SevenNet-0 (machine-learned potential) predicts that trigonal CuNi3Ca2Ge2 in No. 156 has an energy of formation of -0.4 eV per atom.
HSE06 gives tetragonal CuUP2 in No. 129 (remark: doubtful: it includes the strain energy of another functional's geometry) an energy of formation of -0.9 eV per atom.
PBEsol gives monoclinic ordered Ti3Sn0.5Ge0.5N in No. 12 (superlattice period 2 + 2) an energy of formation of -1.2 eV per atom.
PBEsol predicts that cubic calcium metagermanate perovskite has a volume of 10 Å³ per atom. Experiment gives CaGeO3 (Pnma) a volume of 10.32 Å³/atom (diffraction).
PBEsol predicts that NbMoCN in P-3m1 (2 + 2 superlattice) has a computed band gap of 0.0 eV.
WC gives tetragonal Al2Cu4NbTi in No. 123 (superlattice period 1 + 1) (remark: doubtful: it includes the strain energy of another functional's geometry) an energy of formation of -0.2 eV per atom.
HSE06 gives triclinic AsPTe2S4 in No. 1 (superlattice period 1 + 1) a computed band gap of 1.6 eV.
r2SCAN+SOC gives rhombohedral GaHf2C in No. 160 a computed band gap of 0.0 eV.
r2SCAN predicts that tetragonal BiTaZr2 in No. 123 has a volume of 22 Å³ per atom.
HSE06 predicts that monoclinic ordered Mg0.5Zn0.25Cd0.25S0.25Se0.75 in No. 8 (superlattice period 1 + 1) has a mean distance from Cd to its 4 nearest neighbours of 2.628 Å and a mean distance from Zn to its 4 nearest neighbours of 2.466 Å.
PBEsol predicts that orthorhombic Au2Ag2Pd in No. 59 (superlattice period 2 + 2) has an energy of formation of -0.1 eV per atom.
r2SCAN predicts that Li2TaNbO4 in P-6m2 (3 + 3 superlattice) has a volume of 9 Å³ per atom.
r2SCAN predicts that tetragonal Ga2S2Te in No. 109 has a median energy of the optical transitions of 5.639 eV.
PBEsol predicts that monoclinic CoIrCr in No. 11 has a density of states within about 0.4 eV of the Fermi level of 1.018 states/eV per atom.
SOGGA predicts that cubic Mn4ZrLa in No. 216 (superlattice period 1 + 1) has a net moment of 1.1 μB per atom.
r2SCAN+rVV10 predicts that a two-dimensional crystal of NbSeTe (2L, parallel, top-layer Se over bottom-layer Nb) (remark: doubtful) has a work function of 5.2 eV.